{"formula": "tetragonal Bi2 O1 S2", "sg": "P4/nmm, no. 129", "case": "-2.25% biaxial strain in the (001) plane", "xc": "DD-PBE0", "calculated band-gap energy [eV]": 1.22, "experimental value": "Bi2 O1 S2 (P4/nmm): optical gap 0.99 eV (from a Tauc plot that assumes a direct transition, at an unstated temperature, by diffuse reflectance, on a powder)"}
{"formula": "tetragonal Li1 Lu1 O2", "sg": "I4₁/amd, no. 141", "case": "-0.75% biaxial strain in the (110) plane", "xc": "r2SCANh", "calculated band-gap energy [eV]": 5.60}
{"formula": "orthorhombic Mo1 Ni3", "sg": "Pmmn, no. 59", "case": "+1.6% biaxial strain in the (001) plane", "xc": "HSEsol", "calculated band-gap energy [eV]": 0.00}
{"formula": "NaCl-type tin arsenide", "xc": "HSE06", "calculated band-gap energy [eV]": 0.00}
{"formula": "monoclinic Co1 Pd2 Si4 Ti1", "sg": "Pm, no. 6", "xc": "PBEsol", "calculated band-gap energy [eV]": 0.00}
{"formula": "monoclinic C₁₀H₆B₂F₄N₄", "sg": "C2/m, no. 12", "case": "at 6 GPa", "xc": "evGW0@r2SCAN", "calculated band-gap energy [eV]": 6.30}
{"formula": "trigonal Al2 As1 In1 N2", "sg": "P3m1, no. 156", "xc": "HSE06", "calculated band-gap energy [eV]": 0.00}
{"formula": "monoclinic copper zinc silicon sulfide", "sg": "Pc, no. 7", "xc": "HSE06", "calculated band-gap energy [eV]": 3.12, "experimental value": "Cu2ZnSiS4 (phase not stated): optical gap 3.25 eV (300 K, unpolarized light, optical absorption)"}
{"formula": "rhombohedral As1 F3 Ge3 O4", "sg": "R3, no. 146", "case": "at 8 GPa", "xc": "HSE06", "calculated band-gap energy [eV]": 4.47}
{"formula": "ScBiO4", "sg": "Cmmm", "case": "at 4 GPa", "xc": "LDA", "calculated band-gap energy [eV]": 0.55}
{"formula": "hexagonal Li1 P1 Sr1", "sg": "P6₃/mmc, no. 194", "xc": "optPBE-vdW", "calculated band-gap energy [eV]": 1.44}
{"formula": "B2 NiTi", "sg": "Pm-3m", "case": "at 16 GPa", "xc": "r²SCAN", "calculated band-gap energy [eV]": 0.00, "experimental value": "NiTi (austenite, Pm-3m) at ambient pressure: band gap 0 eV (metallic, no gap)"}
{"formula": "orthorhombic As3 B4 In2 N3", "sg": "Amm2, no. 38", "xc": "rVV10", "calculated band-gap energy [eV]": 0.00}
{"formula": "rhombohedral Ag1 La1 O2", "sg": "R3̄m, no. 166", "xc": "HSE06", "calculated band-gap energy [eV]": 4.26}
{"formula": "hexagonal dinickel germanide", "sg": "P6̄2m, no. 189", "xc": "WC", "calculated band-gap energy [eV]": 0.00}
{"formula": "rhombohedral S1 Sc2 Te2", "sg": "R3̄m, no. 166", "case": "+1.6% biaxial strain in the (0001) plane, other dimensions held", "xc": "HSE06", "calculated band-gap energy [eV]": 0.74}
{"formula": "orthorhombic ordered LiIn₀.₅Ga₀.₅SeTe", "sg": "Fmm2, no. 42", "xc": "HSE06", "calculated band-gap energy [eV]": 1.28}
{"formula": "rhombohedral F1 Ge1 Sr1", "sg": "R3̄m, no. 166", "case": "+2.25% shear strain between [1-100] and [11-20]", "xc": "PBEsol", "calculated band-gap energy [eV]": 0.53}
{"formula": "rhombohedral Al2 As7 B3 Ga2", "sg": "R3m, no. 160", "case": "at 5 GPa", "xc": "HSE06", "calculated band-gap energy [eV]": 1.01}
{"formula": "monoclinic tritin tetroxide", "sg": "P2₁/c, no. 14", "case": "+1.5% uniaxial strain along [001], other dimensions held", "xc": "B3LYP", "calculated band-gap energy [eV]": 3.09, "experimental value": "Sn3O4 (P21/c): band gap 2.61 eV (nanostructure, diffuse reflectance)"}
{"formula": "orthorhombic Bi2 Sb1 Zr3", "sg": "Cmcm, no. 63", "xc": "HSE12s", "calculated band-gap energy [eV]": 0.00}
{"formula": "monoclinic Br1 F1 O2", "sg": "Cc, no. 9", "case": "at 3 GPa", "xc": "HSE06+D3", "calculated band-gap energy [eV]": 4.14}
{"formula": "orthorhombic Cu3 Pt3 Rh2", "sg": "C222, no. 21", "xc": "HISS", "calculated band-gap energy [eV]": 0.00}
{"formula": "trigonal silver yttrium molybdate", "sg": "P3̄m1, no. 164", "xc": "r²SCAN", "calculated band-gap energy [eV]": 3.51}